We ran optB86b-vdW on fcc copper and found that its longitudinal speed of sound is 4.96 km/s, its transverse speed of sound is 2.44 km/s and its Debye temperature is 353 K. Experiment gives it a longitudinal speed of sound of 4700 m/s, or 4.7 km/s (typical value), a transverse speed of sound of 2325 m/s (fcc) and a Debye temperature of 315 K (fcc).

We ran RPBE on thulium nickel borocarbide (space group I4/mmm) and found that its longitudinal speed of sound is 5.82 km/s, its transverse speed of sound is 2.99 km/s and its Debye temperature is 444 K. When TmNi2B2C (phase not stated) is measured, the Debye temperature is 320 K (1.5 to 400 K, calorimetric, specific heat).

We ran vdW-DF2 on hexagonal close-packed thulium and found that its longitudinal speed of sound is 3.06 km/s, its transverse speed of sound is 1.78 km/s and its Debye temperature is 186 K. Experimentally, it has a longitudinal speed of sound of 3.02 km/s, a transverse speed of sound of 1.77 km/s and a Debye temperature of 200 K (compiled low-temperature limit).

We ran BEEF-vdW on CsCl-type TlBr (space group Pm-3m) and found that its longitudinal speed of sound is 1.95 km/s, its transverse speed of sound is 1.04 km/s and its Debye temperature is 104 K. As measured, it has a longitudinal speed of sound of 2.13 km/s (298 K), a transverse speed of sound of 1.096 km/s (CsCl type, single crystal, 298 K, Hill average of single-crystal constants, ultrasonic pulse) and a Debye temperature of 116 K (cubic, single crystal).

We ran SCAN on alpha-tungsten monocarbide and found that its longitudinal speed of sound is 7.15 km/s, its transverse speed of sound is 4.31 km/s and its Debye temperature is 650 K. Experimentally, it has a longitudinal speed of sound of 7.04 km/s (ceramic, hot-pressed, 2.8 wt% W2C, about 1% porosity), a transverse speed of sound of 4.3 km/s (ceramic, hot-pressed, 2.8 wt% W2C, about 1% porosity) and a Debye temperature of 617 K (from elastic constants, per gram-atom of alloy).

We ran rev-vdW-DF2 on B6P (space group R-3m) and found that its longitudinal speed of sound is 13.2 km/s, its transverse speed of sound is 8.55 km/s and its Debye temperature is 1355 K. In experiments on it, the Debye temperature is 1160 K (boron carbide type, from elastic constants, sound velocities).

We ran optB88-vdW on fcc Ca (space group Fm-3m) and found that its longitudinal speed of sound is 4.00 km/s, its transverse speed of sound is 2.04 km/s and its Debye temperature is 195 K. In the lab, it shows a longitudinal speed of sound of 4180 m/s (fcc (A1), 348 K), a transverse speed of sound of 2.49 km/s and a Debye temperature of 230 K (fcc, low-temperature value).

We ran MS2 on LaTi2Al20 (space group Fd-3m) and found that its longitudinal speed of sound is 7.38 km/s, its transverse speed of sound is 4.46 km/s and its Debye temperature is 569 K.

When alpha-Al2O3 (space group R-3c) is calculated with LDA, the longitudinal speed of sound is 10.8 km/s, the transverse speed of sound is 6.33 km/s and the Debye temperature is 1029 K. When it is measured, the longitudinal speed of sound is 10.86 km/s (sapphire), the transverse speed of sound is 6.43 km/s (α, isotropic average) and the Debye temperature is 1030 K (corundum, 298 K, from elastic constants, from room-temperature elastic moduli).

We ran optB88-vdW on L12 ZrRh3 and found that its longitudinal speed of sound is 5.83 km/s, its transverse speed of sound is 3.22 km/s and its Debye temperature is 427 K. As measured, ZrRh3 (Pm-3m) has a Debye temperature of 436 K (calorimetric).

We ran r²SCAN+D3 on YAB (yttrium aluminium borate) and found that its longitudinal speed of sound is 9.39 km/s, its transverse speed of sound is 4.95 km/s and its Debye temperature is 784 K. In the lab, it shows a Debye temperature of 820 K (calorimetric, approximate, from specific heat at 1.5-25 K).

When L12 Cu3Au (space group Pm-3m) is calculated with rVV10, the longitudinal speed of sound is 4.07 km/s, the transverse speed of sound is 1.90 km/s and the Debye temperature is 263 K. When it is measured, the Debye temperature is 285 K (calorimetric, ordered).

When Co2Al5 (space group P6_3/mmc) is calculated with vdW-DF3-opt2, the longitudinal speed of sound is 7.46 km/s, the transverse speed of sound is 4.41 km/s and the Debye temperature is 608 K. In experiments on it, the Debye temperature is 601 K (single crystal, calorimetric, relaxation calorimetry).

When dimagnesium silicide (space group Fm-3m) is calculated with PBE, the longitudinal speed of sound is 7.63 km/s, the transverse speed of sound is 4.80 km/s and the Debye temperature is 566 K. Measurements on Mg2Si (Fm-3m) find a Debye temperature of 450 K.

We ran optB86b-vdW on spinel LiTi2O4 (space group Fd-3m) and found that its longitudinal speed of sound is 7.81 km/s, its transverse speed of sound is 4.28 km/s and its Debye temperature is 644 K. In experiments on it, the Debye temperature is 700 K (normal spinel, ceramic, 0 K, calorimetric, heat-pulse calorimetry).

When face-centered cubic metallic silver is calculated with PBE+D3, the longitudinal speed of sound is 3.87 km/s, the transverse speed of sound is 1.82 km/s and the Debye temperature is 234 K. As measured, it has a longitudinal speed of sound of 3.65 km/s (isotropic), a transverse speed of sound of 1.59 km/s (293 K, isotropic solid) and a Debye temperature of 215 K (representative value).

We ran PBE+D3 on cubic SrF2 (space group Fm-3m) and found that its longitudinal speed of sound is 5.13 km/s, its transverse speed of sound is 2.78 km/s and its Debye temperature is 362 K. When SrF2 (Fm-3m) is measured, the longitudinal speed of sound is 5.21 km/s (fluorite, polycrystal), the transverse speed of sound is 2.92 km/s (fluorite) and the Debye temperature is 378 K (cubic, single crystal).

When antiperovskite MgNi3C is calculated with vdW-DF3-opt2, the longitudinal speed of sound is 6.30 km/s, the transverse speed of sound is 2.93 km/s and the Debye temperature is 429 K. In experiments on it, the Debye temperature is 280 K (cubic anti-perovskite).

When cubic gallium monoarsenide is calculated with PBE+D3, the longitudinal speed of sound is 4.87 km/s, the transverse speed of sound is 2.84 km/s and the Debye temperature is 328 K. Measurements on it find a longitudinal speed of sound of 5.24 km/s, a transverse speed of sound of 3.35 km/s (300 K) and a Debye temperature of 360 K (zinc blende, calorimetric).

When scheelite calcium wolframate is calculated with rVV10, the longitudinal speed of sound is 4.72 km/s, the transverse speed of sound is 2.49 km/s and the Debye temperature is 348 K. Experimentally, it has a longitudinal speed of sound of 4.616 km/s (tetragonal, 293 K, Hill average of measured adiabatic single-crystal elastic constants), a transverse speed of sound of 2.472 km/s (tetragonal, 293 K, Hill average of measured adiabatic single-crystal elastic constants) and a Debye temperature of 246.5 K (from elastic constants extrapolated to 0 K, counting 2 ions (Ca, WO4) per formula unit).

When yttrium nickel borocarbide (space group I4/mmm) is calculated with r²SCAN+D3, the longitudinal speed of sound is 7.05 km/s, the transverse speed of sound is 3.66 km/s and the Debye temperature is 550 K. When it is measured, the Debye temperature is 525 K (body-centred tetragonal borocarbide, single crystal, from elastic constants, resonant ultrasound spectroscopy).

When C15 ZrZn2 (space group Fd-3m) is calculated with r²SCAN+D4, the longitudinal speed of sound is 5.36 km/s, the transverse speed of sound is 3.16 km/s and the Debye temperature is 410 K. As measured, it has a Debye temperature of 327 K (cubic Laves phase, MgCu2 type, polycrystal, calorimetric, at 0 K, zero field).

When chalcopyrite copper indium disulfide (space group I-42d) is calculated with r2SCAN, the longitudinal speed of sound is 4.81 km/s, the transverse speed of sound is 2.39 km/s and the Debye temperature is 285 K. Experiment gives CuInS2 (I-42d) a Debye temperature of 273 K (roquesite, extrapolated to 0 K).

When NaCl-type rubidium iodide is calculated with RPBE, the longitudinal speed of sound is 2.04 km/s, the transverse speed of sound is 1.16 km/s and the Debye temperature is 98.2 K. In the lab, it shows a longitudinal speed of sound of 2.24 km/s (B1, polycrystal), a transverse speed of sound of 1.179 km/s (NaCl structure, polycrystal, derived from elastic constants and density, VRH average) and a Debye temperature of 115 K (NaCl type).

We ran LDA on spinel CuRh2S4 (space group Fd-3m) and found that its longitudinal speed of sound is 5.66 km/s, its transverse speed of sound is 2.55 km/s and its Debye temperature is 338 K.

When fluorite-type lutetium dihydride is calculated with vdW-DF-cx, the longitudinal speed of sound is 4.32 km/s, the transverse speed of sound is 2.53 km/s and the Debye temperature is 382 K. In experiments on it, the Debye temperature is 361 K.

We ran PBE on Ce3Pd3Bi4 (space group I-43d) and found that its longitudinal speed of sound is 3.34 km/s, its transverse speed of sound is 1.77 km/s and its Debye temperature is 200 K.

We ran PBE+D3 on α-aluminium and found that its longitudinal speed of sound is 7.00 km/s, its transverse speed of sound is 3.66 km/s and its Debye temperature is 486 K. Experiment gives it a longitudinal speed of sound of 6260 m/s (from measured elastic properties), a transverse speed of sound of 3.04 km/s (polycrystal, 295 K) and a Debye temperature of 420 K (approximate value).

When Ni3TeO6 (space group R3) is calculated with revPBE+D3 (remark: D3 may have made this false), the longitudinal speed of sound is 6.58 km/s, the transverse speed of sound is 3.38 km/s and the Debye temperature is 515 K.

When matlockite-type barium chlorofluoride (space group P4/nmm) is calculated with revPBE+D3, the longitudinal speed of sound is 3.83 km/s, the transverse speed of sound is 2.04 km/s and the Debye temperature is 236 K.

When copper iron disulfide (space group I-42d) is calculated with AM05, the longitudinal speed of sound is 4.88 km/s, the transverse speed of sound is 2.21 km/s and the Debye temperature is 287 K. In experiments on it, the longitudinal speed of sound is 4.72 km/s (tetragonal chalcopyrite, ceramic, 300 K, ultrasonic 5 MHz transducer), the transverse speed of sound is 2.536 km/s (tetragonal chalcopyrite, ceramic, 300 K, ultrasonic 5 MHz transducer) and the Debye temperature is 294 K (chalcopyrite).

When rock-salt KCl (space group Fm-3m) is calculated with r2SCAN, the longitudinal speed of sound is 4.09 km/s, the transverse speed of sound is 2.29 km/s and the Debye temperature is 233 K. In experiments on it, the longitudinal speed of sound is 3.88 km/s (sylvite), the transverse speed of sound is 2.178 km/s (NaCl structure, polycrystal, derived from elastic constants and density, VRH average) and the Debye temperature is 240 K (from measurements near half the Debye temperature).